Formula  Symmetry  Case  Theory  Remark  Result  expt.
LaScInN3  P2/m  -  HSE06  -  mean distance from the La site to its 6 nearest neighbours 2.476 Å  -
NiMg2Si  #194  -  r2SCAN  -  volume 15.6 Å³ per atom  -
NiCo2Y3  #123  -  PBEsol+SOC  -  density of states within about 0.4 eV of the Fermi level 0.694 states/eV per atom; largest spin moment on one atom 0.823 μB; largest orbital moment on one atom, in size 0.054 μB  -
ZnNiBa  #194  -  HSE03  -  density of states within about 0.2 eV of the Fermi level 0.536 states/eV per atom  -
RhHf2Mg  #99  external pressure of 6 GPa  HSE06  without LO-TO splitting  top optical phonon 309 cm⁻¹  -
Be4SO3  #215  -  PBEsol  -  shear modulus (Hill average) 113.9 GPa; Young's modulus (Hill average) 278.6 GPa; highest zone-centre vibration of the computed cell 945.5 cm⁻¹; energy of mixing from BeS and BeO in the F-43m structure 271.3 meV/atom; Poisson's ratio (Hill average) 0.223; longitudinal speed of sound in a polycrystal 10.64 km/s  -
Be2Mg2SeTe3  P-4m2  -  vdW-DF3-opt1  without LO-TO splitting  top optical phonon 484 cm⁻¹  -
BaPtIn3  I4mm  -  PBEsol  -  energy of formation -0.57 eV per atom  -
CdCu2GeSe3Te  #8  ε_[010] = +1%, uniaxial  MACE-MPA-0 (machine-learned potential)  -  lowest optical phonon at the zone centre (negative if imaginary) 45.42 cm⁻¹  -
CuPtNd2  #38  -  HSE06  -  density of states within about 0.2 eV of the Fermi level 0.656 states/eV per atom; spin polarisation near the Fermi level 8.10 %; largest spin moment on one atom 3.126 μB  -
Hf3TaP4  P3m1  -  PBEsol  -  volume 17.0 Å³ per atom  -
Sn2In7  #162  (11-20)-plane biaxial strain: -0.8%  PET-OMat-S (machine-learned potential)  -  energy relative to the unstrained cell 0.063 meV/atom; mean in-plane stress, positive in tension -0.053 GPa  -
Pt2PdFe  #123  ε_[110] = +0.75%, uniaxial  PET-OMat-S (machine-learned potential)  -  volume 14.8 Å³ per atom  -
PbBa2GeO6  #4  -  vdW-DF2  -  mean electron mass 0.55 electron masses  -
InBa5  #123  -  r2SCAN  -  lowest optical phonon at the zone centre (negative if imaginary) 19.88 cm⁻¹  -
HfAgCsF6  #149  -  PET-OMat-S (machine-learned potential)  without LO-TO splitting  top optical phonon 559 cm⁻¹  -
bismuth oxytelluride (Bi2O2Te)  #139  -  PET-OMAD-S (machine-learned potential)  -  shear modulus (Hill average) 35.79 GPa; Young's modulus (Hill average) 93.18 GPa; elastic constant C11 151.4 GPa; elastic constant C12 73.00 GPa; elastic constant C13 44.06 GPa; elastic constant C33 103.2 GPa  -
SbNO  #24  -  PBEsol  without LO-TO splitting  top optical phonon 827 cm⁻¹  -
hcp Ag  P63/mmc  +1% biaxial strain in the (11-20) plane  HSE06  without LO-TO splitting  top optical phonon 154 cm⁻¹  -
NbCoGa2  P4/mmm  -3% uniaxial strain along [100]  PBEsol  -  lowest optical phonon at the zone centre (negative if imaginary) 122.0 cm⁻¹  -
Ga4Te5Se  #8  -  r2SCAN+D3(BJ)  doubtful: the cell and its end members may not have kept one structure  energy of mixing from Ga2Se3 and Ga2Te3 in the C2/m structure 17.09 meV/atom  -
spinel zinc indate  #227  -  PBEsol  doubtful  mean electronic relative permittivity 4.806; long-wavelength refractive index (mean over directions) 2.192  -
Pd2AuInSn  P3m1  -  HSE06  -  calculated band gap 0.00 eV  -
AlZn3  #65  -  AM05  -  elastic Debye temperature 359.1 K  -
L21 GaMnFe2  -  -  HSE12s  not the ground state  net moment 2.74 μB per atom  -
full-Heusler Fe2MnSi  -  ε_[001] = +0.75%, uniaxial  PBEsol  -  calculated band gap 0.00 eV  -
InLuO3  #74  -  PBEsol  -  shear modulus (Hill average) 46.09 GPa; Young's modulus (Hill average) 125.7 GPa; Poisson's ratio (Hill average) 0.363; longitudinal speed of sound in a polycrystal 5.010 km/s; transverse speed of sound in a polycrystal 2.320 km/s  -
Mg4Si3GeN8  #1  +2.4% strain along the [010] axis, no transverse cell relaxation  PET-OMAD-S+D3(BJ) (machine-learned potential)  -  energy relative to the unstrained cell 5.524 meV/atom; uniaxial stress, positive in tension 6.796 GPa  -
ZrCoAs  F-43m  -  WC  -  hole mass (harmonic mean over directions) 1.261 m_e  -
CdPb2Se2Te  #156  -  CAM-B3LYP  -  lowest optical phonon at the zone centre (negative if imaginary) -47.21 cm⁻¹  -
tantalum pentoxide (Ta2O5)  #59  ε_[001] = +1%, uniaxial  PET-MAD-S 1.6 (machine-learned potential)  -  volume 13.9 Å³ per atom  unstrained Ta2O5 (Pmmm): volume 12.73 Å³/atom (diffraction)
CuAu-type copper indium diselenide  -  -  LAK  doubtful: it includes the strain energy of another functional's geometry  energy of formation -0.61 eV per atom  CuInSe2 (I-42d): formation enthalpy -200 kJ/mol